| formula | space group | functional | lattice parameter a [Å] | lattice constant b [Å] | length of lattice vector c [Å] | mass density [g/cm^3] | mean NN distance [Å] | minimum distance from Os to its nearest neighbors [Å] | experiment |
|---|---|---|---|---|---|---|---|---|---|
| marcasite-type OsP₂ | Pnnm | DFT-PBEsol | 5.095 | 5.888 | 2.911 | 9.591 | 2.275 | 2.339 | a = 5.084, b = 5.874, c = 2.904 Å (single crystal, 120 K, single-crystal X-ray diffraction, on the paper's own axes), density 9.531 g/cm³ (300 K) |